PtFr$_2$H$_4$ (I4/mmm, no. 139) was studied in DFT-r2SCAN (remark: doubtful), where its hole mass (harmonic mean over directions) equals 5.271 m_e.
Within rev-vdW-DF2, ZrS3 (Cmcm) (+0.5% uniaxial strain along [001]) (remark: doubtful) is found to have a hole mass (harmonic mean over directions) of 1.217 m_e. In experiments on unstrained ZrS3 (P21/m), the hole mass is 0.87 m_e (along b, nano-ARPES).